## orthorhombic ZnY3Si2 in Pnma, no. 62
DFT (r2SCAN) results
shear modulus: 53 GPa
Young's modulus: 129 GPa

## orthorhombic Y2Te5 in Cmcm, no. 63
DFT-PBEsol results
formation energy: -1.08 eV/atom

## hexagonal AlU2 in P6/mmm, no. 191
DFT (r2SCAN) results
formation energy: -0.12 eV/atom

## trigonal Hf8SnC3N16 in P-3m1, no. 164
r²SCANh results
magnetic moment: 0.00 μB/atom

## beta-Li3PO4
hybrid DFT (HSE06) results
calculated band gap: 7.99 eV
expt.: Li3PO4 (Pnma): optical gap = 8.37 eV (single crystal, 78 K, optical absorption edge at K = 100 cm-1)

## rhombohedral AlLaH6(11-20) surface in R-3m, no. 166
DFT (r2SCAN) results
ionization potential: 5.71 eV

## tetragonal PbS2 in P42/nmc, no. 137
HSE06+D3 results
magnetic moment: 0.00 μB/atom

## orthorhombic ReMo8Sc15O48 in Fmm2, no. 42
DFT (r2SCAN) results
remark: the magnetic order is undecided
largest atomic moment: 1.10 μB
magnetisation: 0.06 T
lead of parallel spins over the best other order: 0.0 meV per magnetic atom